| Formula | Symmetry | System | Functional | Remark | Result | observed |
|---|---|---|---|---|---|---|
| cubic Laves phase Pt2Pu | - | - | r²SCAN | - | energy of formation -1.01 eV per atom | formation enthalpy = -190 kJ/mol (298 K, Knudsen effusion mass spectrometry) |
| Mg2YSbO6 | R3 | - | PBEsol | - | lowest optical phonon at the zone centre (negative if imaginary) 172.3 cm⁻¹; mean electronic relative permittivity 3.819; long-wavelength refractive index (mean over directions) 1.954; birefringence (extraordinary less ordinary index) -0.028 | - |
| BaMnS2O8 | R-3 | - | M06-SX | - | net moment 0.42 μB per atom | - |
| GdScSi | I4/mmm | +4.5% biaxial strain in the (001) plane | MGGAC | - | density of states within about 0.2 eV of the Fermi level 0.443 states/eV per atom; spin polarisation near the Fermi level 76.34 %; largest spin moment on one atom 7.043 μB | - |
| C10H8Cl2AuI2N2 | P-1, #2 | - | PBEsol | doubtful: it includes the strain energy of another functional's geometry | energy of formation -0.03 eV per atom | - |
| NiCuIn2 | P-6m2 | - | LDA | - | density of states within about 0.2 eV of the Fermi level 0.520 states/eV per atom | - |
| GeMn4SiV2 | P4/mmm, #123 | P4/mmm-ordered, unlike-pair fraction 67% | PBEsol | - | density of states within about 0.4 eV of the Fermi level 0.773 states/eV per atom; spin polarisation near the Fermi level -44.29 %; largest spin moment on one atom 0.597 μB; energy relative to the P4/mmm order with 100% unlike pairs 61.61 meV/atom | - |
| Ba3MnO4 | R-3c, #167 | - | PET-OMat-S (machine-learned potential) | - | lowest optical phonon at the zone centre (negative if imaginary) 48.56 cm⁻¹ | - |
| MgSc2Se4 | I-4, #82 | - | LAK | - | volume 30.3 Å³ per atom | - |
| CrBrI2 | Amm2 | - | r2SCAN+rVV10 | not the ground state | largest spin moment on one atom 3.051 μB; energy relative to the Ama2 structure -0.800 meV/atom | - |
| AuCaIn3 | I4mm, #107 | - | MACE-MPA-0 (machine-learned potential) | - | volume 26.3 Å³ per atom | - |
| HfO3Sr | Cmcm, #63 | uniaxial strain ∥ [100]: +1% | PBEsol | - | hole mass (harmonic mean over directions) 2.358 m_e; energy relative to the unstrained cell 0.415 meV/atom; uniaxial stress, positive in tension 0.787 GPa | - |
| Co6Fe5In | Immm, #71 | - | MACE-MPA-0 (machine-learned potential) | - | lowest optical phonon at the zone centre (negative if imaginary) 102.8 cm⁻¹ | - |
| SSc2 | P6_3mc, #186 | pressurized to 1 GPa | PBEsol | - | volume 19.7 Å³ per atom | - |
| As2In3P | Imm2, #44 | - | HSE06 | - | calculated band gap 0.69 eV | As2In3P (alloy, F-43m): band gap = 0.7 eV (0 K, transmission edge and photoluminescence) |
| MgSc2HfN4 | P2/m | - | sX-LDA | - | calculated band gap 0.40 eV | - |
| MnNb2Te4 | C2/m, #12 | ferromagnetic alignment | PBEsol | - | largest spin moment on one atom 3.661 μB; density of states within about 0.4 eV of the Fermi level 0.584 states/eV per atom; spin polarisation near the Fermi level -4.69 % | - |
| PSiTl | R3m, #160 | - | PBEsol | - | elastic constant C44 29.32 GPa; Poisson's ratio (Hill average) 0.274; longitudinal speed of sound in a polycrystal 4.262 km/s; transverse speed of sound in a polycrystal 2.378 km/s; elastic Debye temperature 272.0 K | - |
| YRhP | I41md | - | vdW-DF3-opt2 | - | density of states within about 0.2 eV of the Fermi level 0.472 states/eV per atom | - |
| SnSSe | Ima2 | - | optB88-vdW | - | volume 31.2 Å³ per atom | - |
| V3Zn2 | I4/mmm, #139 | uniaxial strain ∥ [110]: +1.5%, transverse dimensions constant | PBEsol | - | calculated band gap 0.00 eV | - |
| C2H7N3S2 | P-1 | at 1 GPa | DD-r2SCANH | - | calculated smallest direct gap 3.297 eV | - |
| Au2BRh4Sc2 | I4/mmm, #139 | - | PBEsol | without LO-TO splitting | top optical phonon 617 cm⁻¹ | - |
| MgS4Se4Zn7 | P3m1, #156 | - | PBEsol+D3(BJ) | - | calculated smallest direct gap 1.433 eV | - |